DFT results

Compound & Space group & Case & Theory & Volume per atom [Å³/atom] & measured \\
\hline
MgZn3Te4 & Amm2 & +0.75% biaxial strain in the (001) plane & PBEsol & 29.4 & - \\
PdFeGaAl & P4mm & - & SevenNet-l3i5 (machine-learned potential) & 13.2 & - \\
Ni2GeSi & Pmc21 & +3% biaxial strain in the (001) plane & r²SCAN & 13.0 & - \\
cubic PbTiO3 & Pm-3m & at 12 GPa & PBE & 11.8 & PbTiO3 (P4mm) at ambient pressure: volume = 12.66 Å³/atom (90 K, diffraction) \\